How well do first-principles methods describe WC-type NbN?

Lattice constant c. Calculations give 2.881 Å with DFT (PBE), 2.856 Å with DFT (PBEsol), 2.84 Å with DFT-LDA and 2.876 Å with r2SCAN meta-GGA. In the lab it is 2.772 Å (WC type, N-deficient, NbN0.80-NbN0.90) and 2.79 Å (diffraction).

Lattice constant a. Calculations give 2.953 Å with r2SCAN meta-GGA, 2.919 Å with DFT-LDA, 2.934 Å with DFT (PBEsol) and 2.96 Å with DFT (PBE). In the lab it is 2.95 Å (WC type, N-deficient, NbN0.80-NbN0.90) and 2.94 Å (diffraction).

Volume. Calculations give 10.87 Å³/atom with rev-vdW-DF2, 11.11 Å³/atom with SevenNet-l3i5 (machine-learned potential), 10.76 Å³/atom with rSCAN, 10.82 Å³/atom with vdW-DF3-opt2, 11.11 Å³/atom with PET-OMat-S (machine-learned potential), 10.84 Å³/atom with PBEsol+SOC, 10.64 Å³/atom with DFT (PBEsol), 10.86 Å³/atom with r2SCAN meta-GGA, 11.12 Å³/atom with CHGNet 0.3.0 (machine-learned potential), 10.66 Å³/atom with HSE06 hybrid DFT, 10.72 Å³/atom with WC, 10.92 Å³/atom with TPSS, 10.93 Å³/atom with DFT (PBE) and 10.48 Å³/atom with DFT-LDA. Measurements give 10.44 Å³/atom (diffraction).